First-principles data

DFT (r2SCAN) gives indium tungstate (Pm) a volume of 21 Å³/atom. When In2W3O12 (Pbcn) is measured, the volume is 18.38 Å³/atom (diffraction).
Boltzmann equation in the hybrid HSE06 predicts that Zr4TeO11 (P-1) (temperature: 300) has a mean lattice thermal conductivity at 300 K by the Boltzmann equation in HSE06 of 3.66 W/(m K), a lattice thermal conductivity in HSE06 at 300 K in the worst direction of 2.53 W/(m K), a ratio of the lattice thermal conductivity in HSE06 at 300 K in the best direction to that in the worst of 2.2, a mean width of the phonons, as a share of their frequency, in HSE06 at 300 K of 3.6 % and a share of the lattice thermal conductivity that is tunnelling between modes at 300 K by the Boltzmann equation in HSE06 of 22.28 %.
DFT (r2SCAN) predicts that Co3Ru (P-6m2) has an energy of formation of 0.1 eV/atom.
r2SCAN+rVV10, with independent particles gives W2Re4B3 (Ima2) a film's extinction coefficient k at 248 nm of 2.60 and a film's refractive index n at 248 nm of 2.70.
DFT (r2SCAN) gives GeOsSe (Pmn21) an electronic permittivity by r2SCAN of 17.34.
r2SCAN+U gives Mn2Ti3GeO12 (Cmm2) a net moment of 0.0 μB/atom.
DFT (r2SCAN) gives InAl3N4 (P-43m) a volume of 12 Å³/atom.
DFT (r2SCAN) gives Re2IrB6 (Cmcm) a reflectance at 58.4 nm by TDDFT of 45.8 %, a reflectance at 30.4 nm by TDDFT of 1.24 %, a depth of absorption at 58.4 nm by TDDFT of 5.4 nm and a depth of absorption at 30.4 nm by TDDFT of 29.2 nm.
r2SCAN+U gives Ba4SrFeOs2O12 (R-3m) a net moment of 0.0 μB/atom.
hybrid DFT (HSE06) predicts that brookite (titania) has a highest vibration at Γ, without the longitudinal shift, in HSE06 of 881 cm⁻¹, a strength of the strongest infrared line in HSE06 of 1382 km/mol per formula unit, a strength per volume of all the infrared lines in HSE06 of 201.79 km/mol per Å³ and a share of the strongest infrared line in the strength of all, in HSE06 of 22 %. Measurements on TiO2 (rutile, P42/mnm) find a highest zone-centre phonon of 826 cm⁻¹ (single crystal, B2g mode).
rev-vdW-DF2 predicts that BaCa2Bi3 (P63/mcm) has a net moment of 0.0 μB/atom.
DFT (r2SCAN) predicts that NaF (Pm-3m) has a harmonic heat capacity per volume at 298 K by r2SCAN of 3.46 MJ/(m³·K).
DFT (r2SCAN) predicts that AuIr3O8(100) surface (Cmmm) has a surface energy of 1.1 J/m2.
r2SCAN+rVV10 predicts that Sb2SeS2 (R3m) has a density of 5.09 g/cm³, an energy above competing phases of 50 meV/atom and a cohesive energy of 3.15 eV/atom.
r2SCAN+rVV10 gives BaScSb2(210) surface (P21/c) a surface energy of 0.7 J/m2.
HSE06+D3 gives zinc(II) nitrate (R-3) a volume of 11 Å³/atom.
DFT (r2SCAN) gives ScMnCo2 (Fm-3m) an energy of formation of -0.2 eV/atom.
strained cells' stresses (r2SCAN+rVV10) predicts that disilicon tritelluride (P1) (temperature: 900, bands: hse06, carriers: electrons, doping: 19) has a longitudinal modulus, as AMSET was given it of 26 GPa.
DFT (r2SCAN) gives the (12-30) surface of KAgMo6S6 (P-6) (remark: perhaps lowered by a distortion) a surface energy of 0.2 J/m2.
r2SCAN+U predicts that vanadium dioxide (P4/nmm) has a bulk modulus of 75 GPa. In experiments on VO2 (monoclinic M1, P21/c), the bulk modulus is 213 GPa (300 K, high-pressure powder XRD).
hybrid DFT (HSE06) predicts that Al3CrO6 (R3) has a calculated least direct gap of 5.66 eV.
hybrid DFT (HSE06) predicts that BaCuBSe3 (P21) (remark: without LO-TO splitting) has a top optical phonon of 743 cm-1.
r2SCAN's bands fitted to HSE06's (with spin-orbit coupling) gives MgNb4Se8 (F-43m) (temperature: 600, bands: hse06, carriers: holes, doping: 19) a band gap of the bands used, in HSE06 with spin-orbit coupling of 0.74 eV.
DFT (r2SCAN) predicts that ThAl4C4 (I4/m) has a density of 5.72 g/cm³, an energy above competing phases of -28 meV/atom and a cohesive energy of 5.97 eV/atom.
DFT (r2SCAN) gives Sc3Zr2N5 (C2/m) (spin-orbit: if heavy) a phonon-limited resistivity at 300 K along the best direction in r2SCAN, with any correction for spin-orbit coupling of 11.20 μΩ cm, a ratio of the highest to the lowest resistivity by direction in r2SCAN, with any correction for spin-orbit coupling of 1.26, a phonon-limited resistivity at 77 K by Ziman's formula of 0.54 μΩ cm, a rise of the phonon-limited resistivity with temperature at 300 K in r2SCAN, with any correction for spin-orbit coupling of 0.498 % per K, a Drude lifetime of the electrons at 300 K in r2SCAN, with any correction for spin-orbit coupling of 12.2 fs and a plasma energy in r2SCAN, with any correction for spin-orbit coupling of 5.69 eV.
hybrid DFT (HSE06) gives AgGa3As2S2 (P-4m2) an energy of formation of -0.5 eV/atom.
hybrid DFT (HSE06) predicts that Li2BiSbSe4 (R-3m) has a calculated band gap of 1.2 eV.
TASK predicts that MgCdP4 (Pc) has a calculated excess of the least direct gap over the band gap in TASK of 0.26 eV.
Boltzmann equation in PET-OMat, on a structure that the potential relaxed and DFT didn't predicts that thulium orthophosphate (I41/amd) (temperature: 300) has a mean lattice thermal conductivity at 300 K by the Boltzmann equation in a learned potential of 12.61 W/(m K), a lattice thermal conductivity in its best direction at 300 K by the Boltzmann equation in a learned potential of 17.16 W/(m K), a lattice thermal conductivity in its worst direction at 300 K by the Boltzmann equation in a learned potential of 10.34 W/(m K), a ratio of the best direction's lattice thermal conductivity to the worst's at 300 K by the Boltzmann equation in a learned potential of 1.66, a mean lattice thermal conductivity with one isotope of each element at 300 K by the Boltzmann equation in a learned potential of 12.63 W/(m K) and a mean width of the phonons, as a share of their frequency, at 300 K by the Boltzmann equation in a learned potential of 1.13 %.
DFT (r2SCAN) predicts that Mg2Ni9Ga8 (R-3m) has a net moment of 0.0 μB/atom.
DFT (r2SCAN) predicts that BaGa2Al2Se7 (Pmn21) (temperature: 300) has a lattice thermal conductivity along c at 300 K by the Boltzmann equation in r2SCAN of 0.95 W/(m K).
ensemble Monte Carlo (on r2SCAN's valleys corrected by HSE06) predicts that LiZn2AlS4 (I-4) (bands: hse06, direction: fastest, kelvin: 300, field: 100, length: 50) has a maximum drift velocity of electrons of 1.64 10⁷ cm/s, a field at which electrons reach 90% of their maximum velocity of 89 kV/cm, a field at the electrons' peak velocity of 120 kV/cm, a fall of the electrons' velocity between the field of its maximum and twice that field of 24 %, a drift velocity of electrons at 100 kV/cm of 1.57 10⁷ cm/s and a mean energy of electrons at 100 kV/cm of 0.142 eV.